crystal; symmetry; system; method; volume [Å³ per atom]; expt.
ZrIn₃; I4/mmm; under biaxial strain of +2.4% in the (001) plane; HSEsol; 22.4; -
GeSi₃; P3m1; 4 GPa; DFT-PBEsol; 19.8; -
BaY; Cmmm; -; MACE-MPA-0 (machine-learned potential); 43.4; -
In₃Al₂P₂As₃; R3m; -; DFT-HSE06; 25.1; -
Li₂B; R3̄m; -; DFT-r2SCAN; 14.6; -
Mg₂Zn₂STe₂Se; Pm; -; DFT-r2SCAN; 26.8; -
LiO; P4₂/mnm; -; DFT (LDA); 9.2; LiO (P63/mmc): volume = 8.37 Å³/atom (diffraction)
RbLiSnCl₆; P312; 2 GPa; DFT-PBEsol; 26.5; -
Au; -; under uniaxial strain of +0.75% in the [111] direction; DFT-PBEsol; 17.0; unstrained Au (Fm-3m): volume = 16.96 Å³/atom (diffraction)
RbK3N4F2; Cm; at 10 GPa; r2SCAN+SOC; 15.2; -
Hf₂PdPt₃Au₂; C222; -; PET-OMAD-S (machine-learned potential); 16.3; -
Nb₃Au; Cmmm; -; rev-vdW-DF2; 17.8; Nb3Au (Pm-3n): volume = 17.66 Å³/atom (diffraction)
Zn6TiO8; Fm-3m; +0.75% uniaxial strain along [111]; rigid-ion Morse (force field); 9.9; -
KCuO; I4/mmm; +3% biaxial strain in the (001) plane; SOGGA; 20.1; unstrained KCuO (I4/mmm): volume = 19.82 Å³/atom (diffraction)
CsSbTe₂; R3̄m; -; DFT-PBEsol; 38.0; -
GaAlAsSb; Pmm2; -; DFT (LDA); 25.1; -